DFT results

ZrTiO4 (Pmn21), (100) surface, 3.9 Å film by DFT-PBEsol → VBM depth below vacuum 7.61 eV
SnGeSeTe (Pmc21), sheet, 1 layer by HSE06@PBE (remark: doubtful) → electron affinity 3.19 eV
Si6CN7 (P1), middle pair by PBEsol0 → calculated largest spacing between adjacent energy levels near the Fermi level 2.679 eV, calculated E<sub>gap</sub> (HOMO-LUMO) 2.429 eV, largest on-site spin moment 0.388 Bohr magnetons
tetragonal LiBaGaP<sub>2</sub>(100) surface (I-4m2, No. 119), 4.0 Å thick film by DFT-PBEsol → surface energy γ 0.63 J/m²
cubic ferrous aluminate (Fd-3m, No. 227) by DFT-r2SCAN (remark: doubtful) → DOS within ~0.4 eV of E<sub>F</sub> 0.393 states/eV per atom
Ga2AsSb (P3m1) by DFT-r2SCAN → cell parameter a 4.162 Å, length of lattice vector c 6.875 Å, density 5.412 g/cm³, mean nearest-neighbour distance 2.512 Å, shortest interatomic distance 2.466 Å
tetragonal Ta<sub>3</sub>Al<sub>5</sub> (P4/mmm, No. 123), Si<sub>Al</sub> defect (next to 8 Al and 4 Ta), doped with 20% silicon by DFT-r2SCAN → cell parameter a 3.909 Å, length of lattice vector c 8.321 Å, average nearest-neighbor distance at the 12-coordinate dopant site 2.819 Å, relative change in volume per atom -1.514 %
monoclinic Zr<sub>2</sub>GeSiO<sub>8</sub> (Pm, No. 6) by DFT-HSE06 → calculated bandgap 4.12 eV
tetragonal Mo<sub>3</sub>WPt<sub>6</sub>Au<sub>6</sub> (I4mm, No. 107) by MACE-MPA-0 (machine-learned potential) → arithmetic mean of the Voigt and Reuss shear moduli 44.27 GPa, aggregate Young's modulus Y (VRH) 123.2 GPa, largest normal-mode wavenumber at the simulation cell's Brillouin-zone center 162.6 1/cm, ΔH<sub>mix</sub> relative to Mo<sub>2</sub>Pt<sub>3</sub>Au<sub>3</sub> (P4mm) and W<sub>2</sub>Pt<sub>3</sub>Au<sub>3</sub> (P4mm) -6.466 meV per atom
monoclinic Ag<sub>2</sub>CuSn(100) surface (P2<sub>1</sub>/m, No. 11), 4.9 Å thick film by DFT-PBE → calculated bandgap 0.00 eV
rhombohedral InGaO<sub>3</sub>(0001) surface (R-3, No. 148), 18.6 Å thick film by PBEsol+D3(BJ) → electron affinity 4.27 eV
trigonal ordered In<sub>0.75</sub>Ga<sub>0.25</sub>N (P3m1, No. 156), neutral Vac<sub>N</sub> defect (site 2 of 4), 32-site supercell, all Δμ = 0 relative to the elemental phases by DFT-PBE → E<sub>f</sub> 1.21 eV
In3Ga2P5 (Cm) by DFT-PBE → cell parameter a 7.079 Å, b lattice parameter 4.088 Å, length of lattice vector c 16.88 Å
rhombohedral ScTaC<sub>2</sub> (R-3m, No. 166), W<sub>Ta</sub> defect, 1 out of 7 by DFT-PBEsol → cell parameter a 3.162 Å, length of lattice vector c 15.76 Å, average nearest-neighbor distance at the 6-coordinate dopant site 2.179 Å, relative change in volume per atom -0.764 %
α-Bi<sub>2</sub>Pd(001) surface, 11.2 Å thick film by DFT-PBEsol → work function φ 4.06 eV
trigonal TaWS<sub>2</sub>Se<sub>2</sub> (P3m1, No. 156), neutral Se<sub>W</sub> defect, 24-site supercell, all Δμ = 0 relative to the elemental phases by PET-OMat-S (machine-learned potential) (remark: doubtful: it includes the strain energy of another functional's geometry) → E<sub>f</sub> 4.87 eV
monoclinic Ga<sub>3</sub>AlPAs<sub>3</sub> (Pm, No. 6), neutral Vac<sub>Al</sub> defect, 32-atom simulation cell by PBE+D3(BJ) (remark: doubtful: the moment doesn't fit the electron count, so bands are partly filled on this k-mesh) → net spin magnetic moment per cell 1.884 Bohr magnetons, largest on-site spin moment 0.299 Bohr magnetons
BN (F-43m), (110) surface, 9.0 Å film by PBE0@PBE → calculated smallest direct gap 4.942 eV; vs experiment: BN (hexagonal layered, P63/mmc): smallest direct gap = 6.36 eV (film, 300 K, photocurrent excitation spectroscopy)
ZnO (Imm2), N substituting for O, under -4.5% of biaxial strain in the (110) plane, 25% N by DFT-HSE06 → calculated largest spacing between adjacent energy levels near the Fermi level 0.629 eV, calculated E<sub>gap</sub> (HOMO-LUMO) 0.084 eV, largest on-site spin moment 0.451 Bohr magnetons; vs experiment: undoped ZnO (phase not stated): band gap = 3.37 eV (intrinsic ZnO)
chalcopyrite magnesium silicon arsenide (I-42d, No. 122), neutral Mg<sub>Si</sub> defect, 32-site supercell, all Δμ = 0 relative to the elemental phases by DFT-PBEsol (remark: doubtful) → E<sub>f</sub> 1.30 eV
TiSiO4 (P2/c) by DFT-PBEsol → ΔE<sub>f</sub> -2.90 eV per atom
hexagonal CoCuSn(11-20) surface (P6<sub>3</sub>/mmc, No. 194), 8.5 Å thick film by DFT-PBE → DOS within ~0.2 eV of E<sub>F</sub> 1.026 states/eV per atom
monoclinic HfTi<sub>2</sub>(110) surface (C2/m, No. 12), 8.8 Å thick film by DFT (LDA) → DOS within ~0.2 eV of E<sub>F</sub> 1.411 states/eV per atom
3C-carborundum (F-43m, No. 216) by DFT-PBE → average volume per atom 10.7 A^3/atom; vs experiment: volume = 10.35 Å³/atom (diffraction)
rhombohedral ordered Cs<sub>0.5</sub>Rb<sub>0.5</sub>I (R-3m, No. 166), neutral Vac<sub>Rb</sub> defect, 28-atom simulation cell by PBEsol0 (remark: doubtful) → net spin magnetic moment per cell 1 Bohr magnetons
GeSiCSn (R3m), (11-20) surface, 5.7 Å film by DFT-PBE → mean nearest-neighbour distance 2.062 Å, vertical distance between the film's topmost and bottommost nuclei 4.750 Å, shortest interatomic distance 1.777 Å
zinc thioindate, two-dimensional structure by HSEsol (remark: doubtful) → VBM depth below vacuum 7.08 eV
orthorhombic BiTaTe<sub>4</sub> (Pmn2<sub>1</sub>, No. 31) by SevenNet-0 (machine-learned potential) (remark: doubtful: it relaxed to a cell whose proportions differ from the given one's by over 8%) → ΔE<sub>f</sub> -0.27 eV per atom
3R-moly disulfide (R3m, No. 160), two-dimensional structure, 4-layer stack by DFT (LDA) (remark: doubtful) → electron affinity 4.46 eV; vs experiment: MoS2 (P63/mmc): electron affinity = 4 eV
scheelite-type lead tungsten oxide(001) surface (I4<sub>1</sub>/a, No. 88), 8.9 Å thick film by PBE0@PBE → VBM depth below vacuum 8.11 eV
monoclinic TiSn<sub>3</sub>S<sub>4</sub>Te<sub>2</sub>Se<sub>2</sub> (Cm, No. 8) by DFT (LDA) → ΔE<sub>f</sub> -0.52 eV per atom
monoclinic NbWCN(010) surface (Cm, No. 8), 8.7 Å thick film by DFT (LDA) → surface energy γ 3.78 J/m²